Calculated properties

formula	symmetry	system	method	remark	result	expt.
CaZrAl2Pb2	I4mm	-	DFT (LDA)	doubtful	density of states within about 0.2 eV of the Fermi level 0.432 states/eV per atom	-
Mg3ZnO4	Pm-3m	neutral Mg vacancy, 32-atom cell	DFT-r2SCAN	doubtful: the moment doesn't fit the electron count, so bands are partly filled on this k-mesh	net spin moment of the cell 1.338 μB; largest spin moment on one atom 0.096 μB	-
orthorhombic tridymite (silicon dioxide)	#20	(110) surface plane, 13.2 Å film	SCAN	-	ionization energy 6.8 eV	SiO2 (amorphous): ionisation energy 9.4 eV
MgIn3	#139	-	DFT-PBE	-	density of states within about 0.2 eV of the Fermi level 0.438 states/eV per atom; mean Fermi velocity 12.19 10⁵ m/s	-
CoTiF6	Fm-3m	neutral Co vacancy, 32-atom cell, from the pure elements	r2SCAN+rVV10	not the ground state; doubtful: it includes the strain energy of another functional's geometry	defect formation energy 3.7 eV	-
Au2InGa2	#194	(0001) surface plane, 6.6 Å film	DFT-PBE	-	density of states within about 0.2 eV of the Fermi level 0.405 states/eV per atom	-
SnPbGe2	Pm	-	DFT-r2SCAN	-	calculated band gap 0.0 eV	-
GeSi7	R3m	Ga substituting for Si (site 7 of 7), 1 in 28	GFN1-xTB (tight binding)	-	calculated gap between filled and empty levels 0.000 eV	-
Al4P3As	#8	-	DFT-r2SCAN	-	lattice constant a 12.95 Å; lattice constant b 3.905 Å; lattice constant c 6.763 Å; density 2.720 g/cm³; mean distance to the nearest neighbour 2.377 Å; β of the conventional cell 100.0 °	-
Sc2AlN3	-	(10-10) thin film, about 8 Å thick ({211} on the underlying cubic axes)	DFT-PBE	-	electron affinity 3.1 eV	-
MgZn2O3	Cmc21	neutral O vacancy (site 3 of 3), 24-atom cell	PBEsol+D3(BJ)	-	calculated widest gap near the Fermi level 1.379 eV; calculated gap between filled and empty levels 1.379 eV	MgZn2O3 (alloy, P63mc): band gap 3.99 eV (film, optical transmission)
In2GaAl2P5	Cm	Sb substituting for P (site 3 of 5), 1 in 15	DFT-r2SCAN	-	calculated widest gap near the Fermi level 1.570 eV; calculated gap between filled and empty levels 1.570 eV	-
RbKH2	#166	neutral antisite K on the Rb sublattice, 28-atom cell	DFT-HSE06	-	calculated widest gap near the Fermi level 4.247 eV; calculated gap between filled and empty levels 4.247 eV	-
Nb2MoCN2	P-6m2	(11-20) surface, 4.4 Å film	rev-vdW-DF2	doubtful: it includes the strain energy of another functional's geometry	surface energy 3.0 J/m2	-
AlI3O9	#173	-	DFT-PBEsol	doubtful	hole mass (harmonic mean over directions) 3.608 m_e	-
Cs2O (cesium monoxide)	#166	-	MACE-MPA-0 (machine-learned potential)	-	energy of formation -1.1 eV/atom	formation enthalpy -346 kJ/mol (anti-CdCl2 type)
tsumoite (bismuth monotelluride)	-	Sn at the Bi position (site 1 of 3), 1 in 18	PET-OMat-S (machine-learned potential)	doubtful: it includes the strain energy of another functional's geometry	substitution energy -0.2 eV	-
FeCoNi	#44	-	MEAM (force field)	-	volume 11 Å³/atom	-
Hf2CoCuGe2	#160	(11-20) surface plane, 4.1 Å film	DFT-r2SCAN	-	electron affinity 3.8 eV	-
Sn2PbGe5Te2Se6	Cm	-	DFT (LDA)	doubtful: it includes the strain energy of another functional's geometry	energy of formation -0.2 eV/atom	-
PtPdSi	F-43m	neutral Pd-on-Pt antisite, 24-atom cell	DFT-PBE	doubtful	density of states within about 0.4 eV of the Fermi level 0.398 states/eV per atom	-
Li3Ag	#225	neutral Ag vacancy, 32-atom cell	DFT-PBEsol	-	density of states within about 0.4 eV of the Fermi level 0.369 states/eV per atom	-
rutile-type iridium dioxide	-	neutral Ir vacancy, 24-atom cell, O-rich	vdW-DF-cx	doubtful: it includes the strain energy of another functional's geometry	defect formation energy 0.4 eV	-
ZrSe	P63/mmc	Hf substituting for Zr, 1 in 18	DFT-r2SCAN	doubtful: it includes the strain energy of another functional's geometry	substitution energy 0.5 eV	-
cubic cadmium(II) sulfide	#216	(110) surface plane, 8.4 Å film	DFT-PBEsol	-	electron affinity 4.4 eV	CdS (P63mc): electron affinity 4.5 eV (approximate value)
w-boron nitride	#186	(11-20) surface plane, 7.7 Å film	HSE06@PBE	-	calculated band gap 5.5 eV	bulk BN (hexagonal, P63/mmc): band gap 5.97 eV (single crystal)
BeCd3S2Se2	#156	neutral Cd vacancy (next to 4 Se), 32-atom cell	PBEsol+D3(BJ)	doubtful: the moment doesn't fit the electron count, so bands are partly filled on this k-mesh	net spin moment of the cell 1.143 μB; largest spin moment on one atom 0.224 μB	-
rock-salt hafnium monocarbide	-	neutral C vacancy, 32-atom cell	DFT (LDA)	-	mean outward shift of the defect site's first shell of neighbours 0.073 Å; largest shift of a host atom 0.073 Å	-
CsCl-type SiRu	#221	(110) surface plane, 8.2 Å film	RPBE	-	density of states within about 0.2 eV of the Fermi level 0.434 states/eV per atom	-
Cu2AlInW4O16	#5	-	DFT-PBEsol	-	volume 11 Å³/atom	-
ScAl2P3	#187	C at the P position (next to 6 Al), 1 in 12	MS2	doubtful: it includes the strain energy of another functional's geometry	substitution energy 3.0 eV	-
BaSr2Ti3O9	#164	neutral Ti vacancy (site 1 of 2), 30-atom cell	DFT-PBE	-	net spin moment of the cell 4 μB; largest spin moment on one atom 0.679 μB	-